Simulation summary

Task: estimate the MEAM (force field) result for the Ni-Pd compound Ni5Pd3 in I4/mmm (+0.5% biaxial strain parallel to (001)).
Answer: V/N 12.7 Å^3/atom

Q: What does vdW-DF-C09 give for rhombohedral elemental antimony?
A: The V/N is 30.9 Å^3/atom.
Experimentally, Sb (R-3m) has a volume of 29.99 Å³/atom (78 K, diffraction).

Q: What does PBE give for sodium biselenate in P21/c?
A: The V/N is 13.9 Å^3/atom.
Experiment gives NaHSeO4 (P21/c) a volume of 13.01 Å³/atom (diffraction).

Q: What does PBEsol give for Cd5S2Se2Te in I-4m2 ([001] axis strained uniaxially by -4.5%)?
A: The V/N is 27.5 Å^3/atom.

Q: What does PBE give for β-BaZn2As2 in I4/mmm?
A: The V/N is 23.6 Å^3/atom.
Experiment gives BaZn2As2 (Pnma) a volume of 23.19 Å³/atom (diffraction).

Task: estimate the rSCAN result for cesium thallium trichloride in Fm-3m.
Answer: V/N 34.7 Å^3/atom

Task: estimate the PBE result for Y5Mn4Rh11B4 in P4/mmm.
Answer: V/N 15.0 Å^3/atom

Q: What does PBE give for the Li-Au compound Li3Au in Fm-3m?
A: The V/N is 15.8 Å^3/atom.
Experimentally, Li3Au (Fm-3m) has a volume of 15.64 Å³/atom (diffraction).

Q: What does MACE-MPA-0 (machine-learned potential) give for lanthanum iron aluminum oxide (La2FeAlO6) in P4/mmm?
A: The V/N is 11.7 Å^3/atom.

Task: estimate the PBE+D4 result for InGaAsSb in Pmm2.
Answer: V/N 28.9 Å^3/atom

Task: estimate the PET-MAD-S 1.6 (machine-learned potential) result for GeSi3C4 in Cm (-2% biaxial strain parallel to (001)).
Answer: V/N 10.8 Å^3/atom

Q: What does r2SCAN give for Ca3AsI3 in Pm-3m?
A: The V/N is 34.6 Å^3/atom.

Task: estimate the PBE+D3 result for cadmium mercury selenide (CdHgSe2) in R3m.
Answer: V/N 29.2 Å^3/atom

Q: What does rev-vdW-DF2 give for platinum disulphide in P-3m1?
A: The V/N is 18.2 Å^3/atom.
Measurements on it find a volume of 18.26 Å³/atom (diffraction).

Q: What does SevenNet-0 (machine-learned potential) give for the Nb-Mo-Co compound Nb3MoCo12 in P4/mmm (-1% biaxial strain parallel to (001))?
A: The V/N is 12.0 Å^3/atom.

Task: estimate the PBE result for Mg2CdZnSe4 in P4mm.
Answer: V/N 21.3 Å^3/atom